DFT results

crystal & symmetry & system & functional & remark & result & measured \\
\hline
Mo2GeSi3 & No. 123 & - & PBEsol+DMFT & - & theoretical electronic band gap 0.00 eV & - \\
HfTaGa & No. 46 & - & DFT (r2SCAN) & - & cell length a 5.158 Å; b lattice parameter 6.470 Å; c-axis length 6.464 Å; crystallographic density D_x 13.21 g cm⁻³; average distance from each atom to its closest neighbor 2.693 Å & - \\
YSH & No. 194 & - & DD-RSH-CAM & - & theoretical electronic band gap 3.00 eV & - \\
HfNbN2 & No. 164 & - & DFT (PBEsol) & - & density of states within about 0.2 eV of the Fermi energy 0.298 states/eV per atom; shear modulus (VRH average) 171.7 GPa; Young's modulus E in the Hill approximation 434.2 GPa; elastic stiffness c11 555.6 GPa; elastic stiffness c12 174.4 GPa; elastic stiffness c13 180.5 GPa & - \\
ScIn2AlN4 & No. 166 & - & DFT (PBEsol) & - & directional harmonic mean hole mass ⟨1/m_h*⟩⁻¹ 0.575 m₀; shear modulus (VRH average) 117.0 GPa; Young's modulus E in the Hill approximation 294.7 GPa; elastic stiffness c11 382.5 GPa; elastic stiffness c12 131.9 GPa & - \\
La2Zn3 & P-3m1 & - & mTASK & - & density of states within about 0.2 eV of the Fermi energy 0.625 states/eV per atom & - \\
Ba4Mg2AgAuSn4 & No. 44 & - & HSE12s & - & theoretical electronic band gap 0.00 eV & - \\
NaAgCdPbO4 & No. 82 & - & DFT (PBEsol) & - & atomic volume 16.6 A^3/atom & - \\
LaYGaGe & Amm2 & - & DFT (r2SCAN) & - & electron-phonon resistivity at 300 K 71.7 μΩ-cm & - \\
BaMoSe4 & No. 88 & - & DFT (r2SCAN) & - & effective mass of electrons 1.03 m₀ & - \\
Sn2S3Te & No. 156 & - & hybrid DFT (HSE06) & doubtful: it includes the strain energy of another functional's geometry & formation energy -0.24 eV/atom & - \\
BC8 Si & - & at 2 GPa & modified Tersoff (force field) & - & atomic volume 17.8 A^3/atom & Si (Ia-3) at ambient pressure: volume = 18.26 Å³/atom (diffraction) \\
Hg5S3Te2 & No. 160 & - & GAM & - & atomic volume 32.5 A^3/atom & - \\
CaPb2SnTe4 & No. 123 & at the lattice parameters of SrPb2SnTe4 & DD-RSH-CAM & - & theoretical direct gap E_g,dir 1.004 eV & - \\
Al5As2Sb3 & No. 160 & - & DFT (PBEsol) & - & theoretical direct gap E_g,dir 0.398 eV & - \\
LaRu2Ga3 & No. 191 & - & hybrid DFT (HSE06) & without LO-TO splitting & highest Γ-point phonon frequency 262 cm⁻¹ & - \\
NbWSe4 & No. 8 & - & DFT-LDA & - & atomic volume 20.2 A^3/atom & - \\
MgCu2SiSeTe3 & No. 8 & at the lattice parameters of MgCu2SiSTe3 & hybrid DFT (HSE06) & - & theoretical electronic band gap 1.72 eV & - \\
AlGaSi2O6 & P31m & - & DFT-LDA & doubtful: it includes the strain energy of another functional's geometry & mixing enthalpy with respect to P-31m GaSiO3 and P-31m AlSiO3 -19.47 meV/atom & - \\
InGa2Sb3 & Pmm2 & - & DFT (PBEsol) & - & atomic volume 30.5 A^3/atom & - \\
SnWS4 & No. 1 & - & hybrid DFT (HSE06) & - & density of states within about 0.4 eV of the Fermi energy 0.228 states/eV per atom & - \\
In2AlBAs4 & No. 38 & under biaxial strain of +1.5% in the (001) plane & N12 & - & atomic volume 22.8 A^3/atom & - \\
SrAg2Te2 & P-3m1 & - & AM05 & - & directional harmonic mean hole mass ⟨1/m_h*⟩⁻¹ 0.201 m₀ & - \\
Cs2AgRhF6 & No. 225 & at the lattice parameters of Cs2KRhF6 & hybrid DFT (HSE06) & - & theoretical direct gap E_g,dir 3.445 eV & - \\
Na3Ag3Sb2 & No. 166 & - & hybrid DFT (HSE06) & doubtful & effective mass of electrons 0.18 m₀ & - \\
TaNbS2 & No. 162 & - & PET-OMat-S (machine-learned potential) & - & atomic volume 15.5 A^3/atom & - \\
RbY2TlS4 & No. 187 & - & DFT (PBEsol) & - & theoretical electronic band gap 1.80 eV & - \\
MoTe2 & No. 187 & - & r2SCAN+rVV10 & - & atomic volume 28.4 A^3/atom & MoTe2 (P63/mmc): volume = 24.96 Å³/atom (diffraction) \\
GaPS2Se2 & No. 1 & - & DFT (PBEsol) & - & Θ_D (elastic) 232.0 K & - \\
Y2InGa & Amm2 & - & DFT (PBEsol) & - & lowest Γ-point phonon frequency excluding acoustic modes (imaginary reported as negative) 76.10 cm⁻¹; λ 0.372; 300 K electron mean free path 3.973 nm & - \\
CsAgF6 & No. 166 & at 1.5 GPa & DFT (PBEsol) & - & atomic volume 16.8 A^3/atom & - \\
YPt3P & P4mm & - & DFT (r2SCAN) & - & (ρλ)_c 16.43 10⁻¹⁶ Ω m² & - \\